r²SCAN gives monoclinic Co1 Pt3 (C2/m) (+2.4% biaxial strain in the (001) plane) a magnetization M of 0.80 μB/atom. Experiment gives unstrained Co0.25Pt0.75 (Pm-3m) a saturation moment per atom of 0.7 μB.